BaPb3 (R-3m): calculated and measured properties

Lattice constant c. Calculations give 25.16 Å with LDA, 26.1 Å with r²SCAN and 25.48 Å with PBEsol. Experiment gives 25.77 Å (hR9).

Debye temperature. Calculations give 137 K with r²SCAN. In the lab it is 133 K (single crystal, calorimetric, low-temperature Cp/T against T^2 fit).

Lattice constant a. Calculations give 7.189 Å with LDA, 7.393 Å with r²SCAN and 7.245 Å with PBEsol. In the lab it is 7.287 Å (hR9), 7.291 Å (diffraction) and 7.298 Å (hR36).